First-principles data

Y₂MnS₄ (Cmc2₁, no. 36) (FM spin arrangement) was studied in GGA-PBEsol, where its total magnetic moment per atom equals 0.7 μ_B/atom.
RuZn (Pm-3m, no. 221) was studied in optB88-vdW (remark: doubtful), where its total magnetic moment per atom equals 0.0 μ_B/atom.
Fe8PtNi (P3m1) was studied in rMS-RPBEl, where its total magnetic moment per atom equals 2.3 μ_B/atom.
Within r²SCAN, TmMg₃ (Pm-3m, no. 221) is found to have a total magnetic moment per atom of 0.4 μ_B/atom.
Within r²SCAN, TiMnCo₄Si₂ (P4/nmm, no. 129) is found to have a total magnetic moment per atom of 0.9 μ_B/atom.
MnPb₃O₈ (R-3m, no. 166) was studied in r2SCAN+rVV10, where its total magnetic moment per atom equals 0.2 μ_B/atom.
Y2Mo2O7 (Fd-3m) (+2% biaxial strain in the (001) plane, other dimensions held) was studied in HSE, where its total magnetic moment per atom equals 0.4 μ_B/atom.
Within GGA-PBEsol, FeCo2Ga (Fm-3m) (+1.6% biaxial strain in the (001) plane) is found to have a total magnetic moment per atom of 1.2 μ_B/atom. When unstrained FeCo2Ga (Fm-3m) is measured, the saturation moment per atom is 1.29 μB.
Within HSE, CrPTe₃ (C2/m, no. 12) is found to have a total magnetic moment per atom of 0.6 μ_B/atom.
Sr₂ReCdO₆ (Fm-3m, no. 225) was studied in GGA-PBEsol, where its total magnetic moment per atom equals 0.1 μ_B/atom.
Pt₇Ni (Fm-3m, no. 225) (ε = -3% along [111], all other strain components zero) was studied in r²SCAN, where its total magnetic moment per atom equals 0.4 μ_B/atom.
CrRuBr₆ (C2/m, no. 12) was studied in LDA, where its total magnetic moment per atom equals 0.6 μ_B/atom.
Within LDA, MnN (I4/mmm, no. 139) (+1% isotropic strain within the (100) plane) is found to have a total magnetic moment per atom of 0.0 μ_B/atom.
HfFe₂Pd₉ (P4/mmm, no. 123) ((110) plane strained biaxially by +2%, remaining dimensions unchanged) was studied in GGA-PBEsol, where its total magnetic moment per atom equals 0.7 μ_B/atom.
Within GGA-PBEsol, MnNi5Cu6 (Immm) (at 9 GPa) is found to have a total magnetic moment per atom of 0.4 μ_B/atom.
ZrCo₂Al (Fm-3m, no. 225) was studied in HSE, where its total magnetic moment per atom equals 0.3 μ_B/atom. In experiments on ZrCo2Al (Fm-3m), the saturation moment per atom is 0.1975 μB.